How well do first-principles methods describe TmCuS2 (Pnma)?

### Volume
| source | value | notes |
|---|---|---|
| r2SCANh | 19.98 Å³/atom | calculated |
| r2SCAN+rVV10 | 19.68 Å³/atom | calculated |
| DFT (r2SCAN) | 19.94 Å³/atom | calculated |
| lab | 20.40 Å³/atom | diffraction |